Calculated properties

Formula; Space group; Case; Method; Remark; Computed band-gap energy [eV]; experiment
monoclinic AsBa₄In₄P₃; Pm; -; SG4; -; 0.0; -
Mo2VReTe8; Imm2; +1% biaxial strain in the (010) plane; GW (G0W0 from r2SCAN); -; 0.7; -
tetragonal HfNiRuTi; P4mm; -; TASK; -; 0.0; -
orthorhombic CaO₄SrTi; Cmcm; lattice parameters set to SrCaGeO₄ values; HSE06; -; 3.6; -
hexagonal AuCuFe₂O₄; P-6m2; +2.4% biaxial strain parallel to (0001), zero out-of-plane strain; LDA; -; 0.0; -
tetragonal Au₃V; I4/mmm; -; LDA; not the ground state; 0.0; -
Al; Im-3m; at 10 GPa; HSEsol; -; 0.0; Al (Fm-3m) at ambient pressure: band gap = 0 eV (a metal, no gap)
monoclinic FO₂SeTl; P2₁/m; lattice parameters set to KSeO₂F values; PBEsol0; -; 4.2; -
tetragonal CdLi₂MgSb₂; P-4m2; lattice parameters set to Li₂MgCdBi₂ values; HSE06; -; 1.3; -
Pb2SbTaO6; R-3; at 6 GPa; GW (G0W0 from PBEsol); -; 1.2; -
scheelite-type yttrium orthovanadate; -; -; r²SCAN; -; 3.1; YVO4 (I41/amd): band gap = 3.5 eV (host of activated phosphor)
hexagonal Ge₂Ru₃SiZr₃; P-62m; -; HSE06; -; 0.0; -
USbAsO6; -; sheet, +1% biaxial strain in its plane; HISS; -; 4.6; -
MnPdP; P-62m; spins parallel; HSE12s; -; 0.0; -
tetragonal Cu₈Ga₄HfMn₂Ti; I4/mmm; -; PBEsol; -; 0.0; -
tetragonal Br₄CsInK₂; I4/mmm; -; DD-RSH-CAM; -; 4.6; -
MgSb2O6; P-31m; -; optB88-vdW+U; -; 2.5; MgSb2O6 (P42/mnm): band gap = 4.05 eV (powder, UV-vis diffuse reflectance)
RbErS2; R-3m; -2% uniaxial strain along [1-100]; PBEsol; -; 0.0; -
monoclinic AlGa₄In₃P₆Sb₂; Pm; -; M08-HX; -; 2.7; -
orthorhombic AgZn₅; Cmmm; -; HSE12s; -; 0.0; -
NbIr; P4/mmm; -1% uniaxial strain along [001]; SCAN; -; 0.0; unstrained NbIr (phase not stated): band gap = 0 eV (a metal, no gap)
hexagonal nickel disulfide; P6₃mc; under uniaxial strain of -3.6% in the [11-20] direction, other dimensions fixed; HSE06+D3(BJ); -; 0.0; unstrained NiS2 (cubic pyrite, Pa-3): band gap = 0.3 eV (300 K, optical studies)
In3PAs2; I-4m2; -; evGW0@r2SCAN; -; 0.6; In3PAs2 (alloy, F-43m): band gap = 0.7 eV (0 K, transmission edge and photoluminescence)
orthorhombic Cd₄SnTe₅; Imm2; -; HSE06; -; 1.6; -